Simulation summary

- NiPdGe2 (space group Pmn2_1): PET-OMat-S (machine-learned potential) shear modulus (Hill average) 43.08 GPa, Young's modulus (Hill average) 115.7 GPa
- high tridymite (silica), +3% shear strain between [1-100] and [11-20]: HSE06@PBE theoretical smallest direct gap 7.125 eV; vs experiment: unstrained SiO2 (P42/mnm): optical gap 8.75 eV (single crystal, 290 K, optical absorption threshold)